Sr2TiO4 (Immm), neutral Sr vacancy, under -0.75% of biaxial strain in the (100) plane, 35-atom cell by r²SCAN => calculated widest gap near the Fermi level 2.075 eV, calculated gap between filled and empty levels 0.102 eV [measured: undoped Sr2TiO4 (I4/mmm): band gap = 3.52 eV (powder, 295 K, diffuse reflectance)]
Hf3SiO8 (Cmmm), (100) surface, 9.9 Å film by BLYP => calculated band gap 1.78 eV
chalcopyrite AgInSe2 (I-42d) by r²SCAN => volume 28.1 Å³/atom [measured: volume = 27.27 Å³/atom (diffraction)]
Fe2P (P-62m), neutral P vacancy (site 2 of 2), 27-atom cell by r²SCAN+rVV10 => density of states within about 0.4 eV of the Fermi level 0.656 states/eV per atom, spin polarisation near the Fermi level -49.98 %, net spin moment of the cell 33.18 μB, largest spin moment on one atom 2.559 μB
In3GaSb4 (Amm2) by MACE-MPA-0 (machine-learned potential) => formation energy -0.12 eV/atom
CoWP (Pnma, No. 62), (010) surface plane, 3.8 Å thick by GGA-PBE => work function 4.53 eV
zincblende InP, (110) surface plane, 10.5 Å thick by HSEsol => electron affinity 3.92 eV [measured: electron affinity = 4.38 eV (single crystal, (110) face, photoelectric threshold minus gap)]
ordered Zn<sub>0.5</sub>Cd<sub>0.5</sub>PO<sub>3</sub> (R3, No. 146) by mBJ => calculated band gap 3.14 eV
Ni<sub>3</sub>In<sub>2</sub>Sb<sub>2</sub> (C2/m, No. 12) by PET-OMat-S (machine-learned potential) => shear modulus (Hill average) 40.66 GPa, Young's modulus (Hill average) 106.3 GPa, Poisson's ratio (Hill average) 0.307, longitudinal speed of sound in a polycrystal 4.159 km/s, transverse speed of sound in a polycrystal 2.194 km/s, elastic Debye temperature 277.4 K
ordered LiTa<sub>0.5</sub>Nb<sub>0.5</sub>O<sub>3</sub> (R-3, No. 148), (11-20) surface plane, 5.2 Å thick by GGA-PBEsol (remark: doubtful: the cells may differ in a second way, such as a distortion that only some of them made, so their differences needn't come from the stated change) => electron affinity 3.03 eV
rock-salt TaC (Fm-3m), (110) surface, 9.5 Å film by GGA-PBE => mean distance to the nearest neighbour 2.173 Å, distance between the film's outermost nuclei 7.948 Å, shortest distance between two atoms 2.104 Å
Li<sub>4</sub>AlTaO<sub>6</sub> (Amm2, No. 38), (010) surface plane, 5.2 Å thick by DFT-LDA (remark: doubtful: it includes the strain energy of another functional's geometry) => surface energy 0.76 J/m2